{"formula": "In2Si2O7", "sg": "C2/m", "case": "-3% biaxial strain in the (100) plane", "xc": "HSE06@PBE", "calculated band gap [eV]": 4.87}
{"formula": "Co₃Cu₂", "sg": "C2/m", "case": "+1.6% biaxial strain in the (100) plane", "xc": "DFT-PBE", "calculated band gap [eV]": 0.00}
{"formula": "ordered Zn₀.₅Cd₀.₅PbO₂", "sg": "P4mm", "xc": "DFT-HSE06", "calculated band gap [eV]": 2.15}
{"formula": "InGaAlSb₃", "sg": "Imm2", "case": "-1% uniaxial strain along [001]", "xc": "DFT-PBEsol", "calculated band gap [eV]": 0.23}
{"formula": "SrMg₂Bi₂", "sg": "P-3m1", "xc": "DFT (LDA)", "calculated band gap [eV]": 0.40}
{"formula": "CdAsTe₃", "sg": "C2/m", "case": "on the lattice of CdPTe3", "xc": "optB88-vdW", "calculated band gap [eV]": 0.00}
{"formula": "ordered GaP₀.₅As₀.₅", "sg": "Pmn2₁", "case": "+1% biaxial strain in the (001) plane", "xc": "GW (G0W0@PBE)", "calculated band gap [eV]": 1.73, "experiment": "unstrained GaP0.5As0.5 (alloy, F-43m): band gap = 2.0 eV (300 K)"}
{"formula": "BAl3As4", "sg": "Amm2", "case": "Pm order", "xc": "HSE06@PBE", "calculated band gap [eV]": 1.16}